Benchmark for C4H6N2O4S (P-1)

Volume
- calculated, r²SCAN+rVV10: 9.09 Å³/atom
- measured: 9.48 Å³/atom (100 K, diffraction)